First-principles data

| Compound | Symmetry | System | Functional | Result | experiment |
|---|---|---|---|---|---|
| ScCo3B2 | P6/mmm | - | DFT-r2SCAN | largest atomic moment 0.55 μB; magnetisation 0.00 T; size of the spin polarisation at Fermi level 0.0 %; lead of parallel spins over the best other order -13 meV per magnetic atom | - |
| Ca2Cu3O6 | P2/m | - | DFT-PBEsol | volume 12.5 Å³ per atom | - |
| MgO3Re | R-3 | - | r2SCAN with spin-orbit coupling, self-consistent | self-consistent anisotropy constant K in r2SCAN -22.62 MJ/m³; self-consistent anisotropy energy per magnetic atom in r2SCAN -7.324 meV | - |
| Ba3La2As4 | Cmcm | no spin | r2SCAN+rVV10 | density 5.61 g/cm³; cohesive energy 4.49 eV/atom | - |
| Cu3V2O8 | P21/c | - | DFT-r2SCAN | largest altermagnetic splitting 0.16 eV; mean altermagnetic splitting 0.023 eV; lead of the best altermagnetic order over the best other 0.1 meV per magnetic atom | - |
| Cr6Cs4S7 | Amm2 | - | r2SCAN+rVV10 | calculated band gap 0.31 eV | - |
| BaCl3O3Re | P21 | - | DFT-r2SCAN | formation energy -2.01 eV per atom | - |
| PrSn3 | Pm-3m | - | DFT-PBE | volume 27.7 Å³ per atom | volume = 26.22 Å³/atom (diffraction) |
| Ba2GeSe4 | P21/m | - | r2SCAN+rVV10 | shear modulus 16 GPa; Young's modulus 40 GPa | - |
| MgO6PbTe2 | R-3 | - | DFT-r2SCAN | volume 15.6 Å³ per atom | - |
| Cl3Cu2 | Imm2 | - | r2SCAN+rVV10 | volume 21.0 Å³ per atom | - |
| PNCl2 | Pna21 | - | DFT-HSE06 | calculated band gap 5.85 eV | - |
| Fe4O11P2 | C2 | - | DFT-PBE | net magnetic moment 0.00 μB per atom | - |
| AuLa2Tl | Amm2 | - | DFT-r2SCAN | volume 30.4 Å³ per atom | - |
| RbMnO2 | C2/m | - | r2SCAN+U+rVV10 | density 5.11 g/cm³; energy above competing phases 75 meV/atom | - |
| C6CoCs2CuN6 | Fm-3m | no spin | r2SCAN+rVV10 | formation energy -0.06 eV per atom | - |
| Co4Mn2Sb5Sc3 | P-4 | - | DFT-r2SCAN | largest atomic moment 3.96 μB; magnetisation 0.21 T; size of the spin polarisation at Fermi level 58 %; lead of parallel spins over the best other order 13 meV per magnetic atom | - |
| As3Ba | C2/m | - | DFT-r2SCAN | density 5.36 g/cm³; energy above competing phases -18 meV/atom; cohesive energy 3.44 eV/atom; states at Fermi level 0.04 per eV per atom | - |
| Cl6K2LiV | C2/m | - | r2SCAN+U+rVV10 | formation energy -1.94 eV per atom | - |
| Cu2CoGeS4 | I-42m | - | DFT-PBE | bulk modulus 77 GPa | - |
| AsTeZr | P4/nmm | - | r2SCAN+rVV10 | formation energy -0.98 eV per atom | - |
| CCuNb2 MAX phase | - | compare: mixture | BEEF-vdW against the same mixture | energy in BEEF-vdW above the mixture of its competing phases 165 meV per atom | - |
| Ni4O8Sr | R-3m | - | r2SCAN+U | volume 12.8 Å³ per atom | - |
| CaLu2O5Pb | Cmcm | - | DFT-HSE06 | calculated least direct gap 3.95 eV | - |
| Al2LiSc2Si2 | C2/m | - | DFT-PBE | net magnetic moment 0.00 μB per atom | - |
| MgS | F-43m | - | DFT-HSE06 | calculated least direct gap 4.53 eV; density 2.06 g/cm³; energy above competing phases 22 meV/atom | MgS (Fm-3m): density = 2.7 g/cm³ |
| BiNbO4 | Cmc21 | - | DFT-r2SCAN | formation energy -2.28 eV per atom | - |
| NbSb2Sn3Th3 | P63/mcm | - | DFT-r2SCAN | net magnetic moment 0.00 μB per atom | - |
| AgLiMnTe2 | Fdd2 | - | DFT-r2SCAN | calculated band gap 1.79 eV | - |
| La2Ni2Zn15 | R-3m | - | DFT-r2SCAN | formation energy -0.28 eV per atom | - |
| Cl6TlW | I-4m2 | - | DFT-r2SCAN | net magnetic moment 0.00 μB per atom | - |
| CoCsF5Pd | Imma | - | r2SCAN+U | volume 16.4 Å³ per atom | - |